DFT results

We ran PET-MAD-S 1.6+D3(BJ) (machine-learned potential) on LuAgPF (space group R3m) and found that its volume is 16 Å³ per atom.
We ran rigid-ion Morse (force field) on MgCoO$_{2}$ (space group R$\bar{3}$m) (at 8 GPa) and found that its volume is 9 Å³ per atom.
When LiAg$_{3}$ (space group I4/mmm) is calculated with PET-MAD-S 1.6 (machine-learned potential), the volume is 17 Å³ per atom.
When Mg3Hg3Se2Te4 (space group P3m1) is calculated with PET-MAD-S 1.6 (machine-learned potential), the volume is 32 Å³ per atom.
We ran PBEsol on InSc$_{3}$Al$_{2}$N$_{6}$ (space group P3m1) and found that its volume is 13 Å³ per atom.
When Hg$_{2}$CdTe$_{3}$ (space group C2) (-1.2% biaxial strain in the (001) plane) is calculated with LDA, the volume is 29 Å³ per atom.
We ran LDA on GaAl$_{2}$BAs$_{4}$ (space group Cm) and found that its volume is 20 Å³ per atom.
We ran GFN1-xTB (tight binding) on ordered GaP$_{0.5}$As$_{0.5}$ (space group P$\bar{4}$m2) (+0.5% biaxial strain in the (100) plane) and found that its volume is 23 Å³ per atom.
We ran PBEsol on Hf$_{3}$ZrTi$_{2}$N$_{6}$ (space group P$\bar{1}$) (-1.6% biaxial strain in the (001) plane) (remark: doubtful: it relaxed to a cell whose proportions differ from the given one's by over 8%) and found that its volume is 11 Å³ per atom.
When Pb2InNbO6 (space group Amm2) is calculated with PBEsol, the volume is 14 Å³ per atom.
When FeCoB$_{2}$ (space group Pmn2$_{1}$) is calculated with PBEsol, the volume is 8 Å³ per atom.
When WTi$_{3}$Si$_{4}$ (space group Pmm2) (at 2 GPa) is calculated with PET-OMat-S (machine-learned potential), the volume is 15 Å³ per atom.
We ran PBEsol on YSc$_{2}$InN$_{4}$ (space group R$\bar{3}$m) (+2% biaxial strain in the (10-10) plane) and found that its volume is 13 Å³ per atom.
In the lab, LaAgOS (P4/nmm) at ambient pressure shows a volume of 18.74 Å³/atom (diffraction). We ran PBEsol on lanthanum silver oxysulfide (LaAgOS) (space group P3m1) (at 1 GPa) and found that its volume is 21 Å³ per atom.
When Nb2Ru4CuAl3 (space group Amm2) (-1.6% biaxial strain in the (010) plane) is calculated with PET-MAD-S 1.6 (machine-learned potential), the volume is 14 Å³ per atom.
Experiment gives ZnTe (P63mc) a volume of 27.59 Å³/atom (diffraction). We ran PBE on wurtzite zinc telluride and found that its volume is 30 Å³ per atom.